Sn2Pd4Rb2Cs (Fmm2) was studied in r2SCAN+rVV10, where its computed band-gap energy equals 0.0 eV.

Within r²SCAN, Ir6Ge2B (P-62m) is found to have a computed band-gap energy of 0.0 eV.

NbAlN2 (P6_3/mmc) was studied in HSEsol, where its computed band-gap energy equals 1.5 eV.

InLaN2 (Pbca) was studied in HSE, where its computed band-gap energy equals 2.2 eV.

Within HSE, ordered BaHf0.25Ti0.75O3 (I4mm) is found to have a computed band-gap energy of 3.6 eV.

SnS (P213) was studied in HSE06 with spin-orbit coupling, where its computed band-gap energy equals 2.1 eV. Experiment gives SnS (orthorhombic, Pnma) a band gap of 1.08 eV.

ReMn7Co16Si8 (Fm-3m) was studied in r²SCAN, where its computed band-gap energy equals 0.0 eV.

TiZnMgO4 (P4_122) was studied in HSE, where its computed band-gap energy equals 4.5 eV.

Within HSE, ordered Ga1.5Al0.5O3 (P2_1/m) is found to have a computed band-gap energy of 4.6 eV. Experimentally, Ga1.5Al0.5O3 (alloy, monoclinic beta, C2/m) has a band gap of 5.15 eV (film, XPS energy loss onset).

Within HSE, MgZrF6 (R-3) is found to have a computed band-gap energy of 9.2 eV.

Within DD-r2SCANH with spin-orbit coupling, ZnBe3Te4 (Pmn21) is found to have a computed band-gap energy of 2.6 eV.

SrSn3Se4 (Pm) was studied in HSE, where its computed band-gap energy equals 0.9 eV.